First-principles data

Compound, Space group, Case, Theory, Remark, Result, measured
2H-silicon, -, "(0001) biaxial strain, ε = +3.6%", spline MEAM (force field), without LO-TO splitting, highest optical phonon frequency at Γ 482 cm^-1, "unstrained Si (4-layer polytype, P63/mmc): highest zone-centre phonon = 516 cm⁻¹ (powder, Raman at room temperature)"
Nb3Mn2Si, "Fd-3m, cubic", -, PBE, -, unit cell dimension a 11.26 Å, -
ordered In0.125Ga0.875Se, "P3m1, trigonal", -, HSE06@PBE, -, calculated min. direct gap 1.335 eV, -
In3P2Sb, I-4m2, -, TPSS, -, V/N 29.3 A^3/atom, -
CsPbSnBr5, "Fmmm, orthorhombic", -, PBE, -, V/N 37.3 A^3/atom, -
BaSrRuO4, "I4mm, tetragonal", "(001) biaxial strain, ε = -3%", SevenNet-0 (machine-learned potential), -, ΔE vs. the undeformed cell 13.44 meV per atom; direction-averaged in-plane stress σip (positive for tension) -5.306 GPa, -
titanium orthosilicate, "Pmn2_1, orthorhombic", -, PBEsol, -, harmonic mean of the directional hole effective masses 1.681 m_e, -
Ta3Ge4Si2, C222, -1% uniaxial strain along [001], PBEsol, -, V/N 15.2 A^3/atom, -
cesium strontium bromide, "Pnma, orthorhombic", -, PBEsol, -, CBM effective mass 0.34 m_e, -
ordered Ga0.5Al0.5N, "R3m, rhombohedral", -, PET-OMAD-S (machine-learned potential), -, V/N 10.9 A^3/atom, -
ordered Sn0.25Ge0.25Si0.5O2, "Cmmm, orthorhombic", "(001) biaxial strain, ε = -0.8%", RPBE+D3, -, CBM effective mass 0.29 m_e, -
iron, "Im-3m, cubic", "(001) biaxial strain, ε = +1.6%", MACE-MPA-0 (machine-learned potential), -, ΔE vs. the undeformed cell 5.234 meV per atom; direction-averaged in-plane stress σip (positive for tension) 4.370 GPa, -
KLaTe2, R-3m, "-3% uniaxial strain along [1-100], other dimensions held", PBEsol, -, average nearest-neighbor distance 3.230 Å; shortest K–neighbor distance in the first coordination shell 3.418 Å; longest K bond length in the first coordination shell 3.485 Å, -
Na2ZnBr4, "Pnma, orthorhombic", "(001) biaxial strain, ε = +1.6%", PBEsol, -, CBM effective mass 0.35 m_e, -
YNi2Ga2C, "I4/mmm, tetragonal", -, PBE, -, out-of-plane (c-axis) ρλ product 11.78 10⁻¹⁶ Ω m², -
GaSbN2, "P3m1, trigonal", at 0.5 GPa, GW (G₀W₀@PBE), -, calculated min. direct gap 0.999 eV, -